Calculated properties

Li2CdPb [Fm-3m] was studied in GGA-PBEsol, where its atomic volume equals 19.1 A^3/atom. In experiments on it, the volume is 18.71 Å³/atom (diffraction).
SrSnO3 [Imma] (+2.4% uniaxial strain along [100]) was studied in rigid-ion Morse (force field), where its atomic volume equals 13.5 A^3/atom. In experiments on unstrained SrSnO3 (Pnma), the volume is 13.13 Å³/atom (diffraction).
CsAu₃Se₂ [No. 164] was studied in MACE-MPA-0 (machine-learned potential), where its atomic volume equals 34.0 A^3/atom. As measured, it has a volume of 29.64 Å³/atom (diffraction).
Within GGA-PBEsol, BiIn₃O₆ [No. 146] (+1% (112̄0) biaxial strain) is found to have an atomic volume of 13.7 A^3/atom.
Mg₃Cu₃P₄ [No. 215] was studied in PET-OMAD-S (machine-learned potential), where its atomic volume equals 17.4 A^3/atom.
Within SevenNet-l3i5 (machine-learned potential), CdZnGa₄O₈ [No. 216] (under 20 GPa) is found to have an atomic volume of 10.4 A^3/atom.
PbGe₇ [No. 156] was studied in GGA-PBE, where its atomic volume equals 26.1 A^3/atom.
Within AM05, Cu₂C [No. 58] is found to have an atomic volume of 10.4 A^3/atom.
Ti₃Co₃GeSi₂ [No. 189] was studied in GGA-PBEsol, where its atomic volume equals 12.8 A^3/atom.
Within GGA-PBEsol, SnGeSi₄ [No. 44] (+0.5% (001) biaxial strain) is found to have an atomic volume of 22.7 A^3/atom.
Within GGA-PBEsol, Ti₂Ta₂Co₅Ni [No. 99] (+2% [001] uniaxial strain) is found to have an atomic volume of 12.7 A^3/atom.
Within GGA-PBEsol, In2B2P3As [R3m] is found to have an atomic volume of 17.9 A^3/atom.
Within r²SCAN+SOC, ZnTiAg₂ [No. 225] is found to have an atomic volume of 16.1 A^3/atom.
Within GGA-PBEsol, zinc-blende GaBi [No. 216] is found to have an atomic volume of 31.7 A^3/atom.
ZrSi2O6 [C222] was studied in MACE-MPA-0 (machine-learned potential), where its atomic volume equals 17.5 A^3/atom.
hcp Cd [No. 194] (under 2 GPa) was studied in GGA-PBEsol, where its atomic volume equals 20.3 A^3/atom. When Cd (P63/mmc) at ambient pressure is measured, the volume is 21.59 Å³/atom (diffraction).
Mo₄BCP₂ [No. 164] was studied in GGA-PBE, where its atomic volume equals 12.8 A^3/atom.
Within GGA-PBEsol, Zn7SSe6 [Imm2] (+1.2% uniaxial strain along [100]) is found to have an atomic volume of 22.0 A^3/atom.
InCu₇O₄ [No. 12] was studied in SevenNet-l3i5 (machine-learned potential) (remark: doubtful: it relaxed to a cell whose proportions differ from the given one's by over 8%), where its atomic volume equals 13.7 A^3/atom.
HfTiRu₂O₈ [No. 10] (+2.4% [100] uniaxial strain) was studied in GGA-PBEsol, where its atomic volume equals 11.0 A^3/atom.
Within GGA-PBE, AuNiSn₂ [No. 156] is found to have an atomic volume of 20.3 A^3/atom.
LiRuN [P63mc] (+1.6% biaxial strain in the (0001) plane) was studied in SevenNet-0 (machine-learned potential), where its atomic volume equals 12.7 A^3/atom.
GeBi4Te7 [P-3m1] was studied in r²SCAN+rVV10, where its atomic volume equals 33.5 A^3/atom.
Within GGA-PBE, rutile-type VF₂ (-1% (001) biaxial strain) is found to have an atomic volume of 12.6 A^3/atom. Measurements on unstrained VF2 (P42/mnm) find a volume of 12.44 Å³/atom (diffraction).